DFT results

Formula  Symmetry  System  Theory  Remark  Volume per atom [Å³/atom]  measured
trigonal HfMo2N4V  P3m1, no. 156  +0.5% (0001) biaxial strain  DFT-PBEsol  -  10.0  -
tetragonal Hf4N4Zr  I4/m, no. 87  -  hybrid DFT (HSE06)  -  12.9  -
tetragonal CdLa2Li5Y4  I4/mmm, no. 139  -  SevenNet-l3i5 (machine-learned potential)  -  27.2  -
C10H8I2N2Pt  C2/c  -  rVV10  -  12.8  volume 13.24 Å³/atom (295 K, diffraction)
orthorhombic HfLa2Sn2  Immm, no. 71  -  SevenNet-l3i5 (machine-learned potential)  -  30.6  -
cubic perovskite TlNiF3  Pm-3m  +2% biaxial strain in the (110) plane  DFT-PBEsol  -  13.6  -
tetragonal Ag2Co2Cu3  I4mm, no. 107  -  DFT (r2SCAN)  -  13.2  -
cubic hafnium(IV) nitride  I-43d, no. 220  uniaxial strain ε = -1.2% along [111]  PET-OMat-S (machine-learned potential)  -  10.8  unstrained Hf3N4 (I-43d): volume 10.75 Å³/atom (diffraction)
tetragonal Cr2Mo3  P4/mmm, no. 123  -  DFT-PBEsol  -  13.7  -
tetragonal Au3SbSr4  I4/mmm, no. 139  +2% (001) biaxial strain  hybrid DFT (HSE06)  -  30.5  -
tetragonal AsCaCo2P  I4mm, no. 107  -  HISS  -  14.8  -
tetragonal Cu2HgSc3  P4/mmm, no. 123  -  DFT-PBEsol  -  18.0  -
orthorhombic Co2NiPtTi2W2  Cmmm, no. 65  +0.5% (001) biaxial strain  DFT-PBEsol  -  13.3  -
orthorhombic Al2As3B5N4  Imm2, no. 44  -  PET-OMAD-S (machine-learned potential)  -  12.1  -
InBr  Cmcm  -4.5% biaxial strain in the (010) plane  AM05  -  30.1  unstrained InBr (Cmcm): volume 32.67 Å³/atom (diffraction)
MgSc2Pb2  P4/mbm  -  optPBE-vdW  -  25.0  -
rhombohedral Cd6MgSe5Te2  R3m, no. 160  -  hybrid DFT (HSE06)  -  30.4  -
orthorhombic Au2SbSn  Pmc21, no. 26  -  DFT-PBEsol  -  21.8  -
tetragonal FO3Pb2Sc  P4/nmm, no. 129  -  WC  -  15.3  -
tetragonal Co4Ir3Ti  I4/mmm, no. 139  at 9 GPa  DFT (r2SCAN)  doubtful: it relaxed to a cell whose proportions differ from the given one's by over 8%  12.6  -
CrZn3  I4/mmm  spins alternating (001) planes  DFT-PBEsol  -  13.6  -
rhodochrosite (manganese carbonate)  R-3c, no. 167  -  MACE-MPA-0 (machine-learned potential)  -  11.0  volume 10.29 Å³/atom (295 K, diffraction)
tetragonal B2MgMn2  I4/mmm, no. 139  -  DFT (r2SCAN)  doubtful: it relaxed to a cell whose proportions differ from the given one's by over 8%  10.7  -
trigonal Ag4In3Y2  P-3m1, no. 164  -  SevenNet-l3i5 (machine-learned potential)  -  22.3  -
ilmenite-type zinc metagermanate  -  -  hybrid DFT (HSE06)  -  9.9  -
orthorhombic CaLa2MgO5  Immm, no. 71  -  PBEsol+D3  -  14.4  -
cubic GeO3Sn  Pm-3m, no. 221  -  hybrid DFT (HSE06)  -  12.8  -
C8H8Br4  P21/c  -  rVV10  -  13.0  volume 13.40 Å³/atom (173 K, diffraction)
rhombohedral C5Ti2WZr2  R3m, no. 160  -  PET-OMat-S (machine-learned potential)  -  11.3  -
monoclinic F6PtTa  C2/m, no. 12  -2.4% (100) biaxial strain  DFT (LDA)  -  13.4  -
Se2S  P21  at 2 GPa  r2SCAN+D3(BJ)  -  24.1  -
monoclinic Ge2N8Si3Sn  Cc, no. 9  -  PET-MAD-S 1.6 (machine-learned potential)  -  12.0  -